Simulation summary

Crystal	Symmetry	Case	measured	Functional	Remark	Result
MgS	F-43m	-	MgS (Fm-3m): volume 17.61 Å³/atom (diffraction)	PBEsol+D4	-	mean atomic volume 22 Å^3/atom
W2Mo3	I4/mmm	-	-	SevenNet-0 (machine-learned potential)	without LO-TO splitting	highest Γ-point phonon frequency 187 cm⁻¹
GaAl2As3	P3m1	+2.4% biaxial strain in the (11-20) plane	-	PET-OMat-S (machine-learned potential)	-	average lattice thermal conductivity at 300 K 29.74 W/m-K; basal-plane (⊥ c) lattice thermal conductivity at T = 300 K 33.31 W/m-K; c-axis κ<sub>lat</sub> at 300 K 22.61 W/m-K; isotropic average of the lattice thermal conductivity tensor at 300 K in the absence of isotopic disorder 30.08 W/m-K
Nb4Rh4Sn3Sb	P-43m	-1% biaxial strain in the (111) plane	-	optB88-vdW	-	DOS within ~0.4 eV of E<sub>F</sub> 0.888 states/eV per atom